MgZn3S4 (space group P3m1), -0.75% biaxial strain in the (0001) plane
functional: PBE
calculated minimum direct band gap: 2.370 eV
lab value: Zn0.75Mg0.25S (alloy, P63mc): band gap 3.95 eV (film, 300 K, optical transmission)

perovskite KZnF3 (space group Pm-3m, No. 221), on the lattice of KNiF3
functional: PBEsol
calculated band gap: 3.77 eV

Zr4Mo5Fe3 (space group C2/m), +2% uniaxial strain along [010], other dimensions held
functional: PET-OMat-S (machine-learned potential)
strain-induced change in total energy: 4.957 meV/atom
uniaxial stress (+ tensile, − compressive): 4.708 GPa

LuF3 (space group P-3m1)
functional: r2SCAN
mean atomic volume: 13.9 Å^3/atom

LiAsF6 (space group R-3, No. 148), -1.6% biaxial strain in the (0001) plane
functional: SCAN
calculated band gap: 6.42 eV

orthorhombic NiGe (space group Pnma, No. 62), +2% biaxial strain in the (010) plane
functional: PET-OMAD-S (machine-learned potential)
mean atomic volume: 13.2 Å^3/atom
lab value: unstrained NiGe (Pnma): volume 13.40 Å³/atom (diffraction)

HfAl (space group P4/mmm)
functional: PBEsol
density of states N(E) averaged over approximately E_F ± 0.4 eV: 0.713 states/eV per atom
energy difference ΔE with respect to the P-6m2 ordered configuration: -162.7 meV/atom

Mg3Zn2O5 (space group Immm)
functional: r2SCAN
calculated band gap: 3.17 eV

Mg2Cu3Zn (space group R-3m, No. 166)
functional: PBEsol
density of states N(E) averaged over approximately E_F ± 0.2 eV: 0.401 states/eV per atom

Sc2InN3 (space group C2/m, No. 12), -2.4% biaxial strain in the (001) plane
functional: LDA
calculated minimum direct band gap: 0.803 eV

ordered PtGe0.5Si0.5 (space group Pmn21, No. 31), -0.75% biaxial strain in the (010) plane
functional: PET-MAD-S 1.6 (machine-learned potential)
strain-induced change in total energy: 1.000 meV/atom
average in-plane stress (tensile positive): -1.425 GPa

HfTa3NbC5 (space group I4mm, No. 107), +1.5% biaxial strain in the (100) plane, other dimensions held
functional: SevenNet-l3i5 (machine-learned potential)
strain-induced change in total energy: 10.82 meV/atom
average in-plane stress (tensile positive): 9.715 GPa

MnSiS3, isolated sheet, on the lattice of ZnSiS3
functional: PBE
remark: doubtful
E_vac − E_F: 4.80 eV

PbGeBr4 (space group C2/m, No. 12), on the lattice of PbGeCl4
functional: GLLB-SC
remark: doubtful
harmonic mean of the directional hole effective masses: 0.910 m₀

SnCuO2 (space group P4mm, No. 99)
functional: SevenNet-l3i5 (machine-learned potential)
remark: doubtful: it includes the strain energy of another functional's geometry
ΔE_f: -0.85 eV atom⁻¹

AuGaCl4 (space group C2/m, No. 12)
functional: MACE-MPA-0+D3(BJ) (machine-learned potential)
ΔE_f: -0.80 eV atom⁻¹

MoS2, isolated sheet, +1.2% biaxial strain in its plane
functional: HSE06@PBE
ionisation energy: 6.02 eV

Ga2SeS, sheet
functional: PBEsol
lowest zone-center optical phonon frequency (negative if imaginary): 60.40 cm⁻¹

BiRuO3 (space group P4mm, No. 99)
functional: PBE
remark: doubtful: it includes the strain energy of another functional's geometry
ΔE_f: -0.68 eV atom⁻¹

ZrO2 (space group P42/nmc), +2% biaxial strain in the (001) plane, other dimensions held
functional: MACE-MPA-0 (machine-learned potential)
strain-induced change in total energy: 14.96 meV/atom
average in-plane stress (tensile positive): 9.823 GPa

In2AlAsSb2 (space group I-4m2, No. 119)
functional: LDA
remark: doubtful: the gap is so narrow that the bands may be crossed or inverted
calculated minimum direct band gap: 0.097 eV

NiPt (space group R-3m, No. 166), spins alternating (11-20) planes
functional: PBEsol
maximum site-projected spin moment: 0.000 μ_B
total energy minus that of the run with ferromagnetic starting moments: 45.99 meV per Ni atom
lab value: Ni0.5Pt0.5 (alloy, Fm-3m): ordered moment 0.28 μB (for Ni, magnetic diffuse neutron scattering)

W2NbCrN4 (space group P3m1, No. 156), -1% biaxial strain in the (0001) plane
functional: CHGNet 0.3.0 (machine-learned potential)
mean atomic volume: 10.0 Å^3/atom

NiZnGa2 (space group P-3m1), at 2 GPa
functional: PBEsol
remark: without LO-TO splitting
highest optical phonon frequency at Γ: 288 cm⁻¹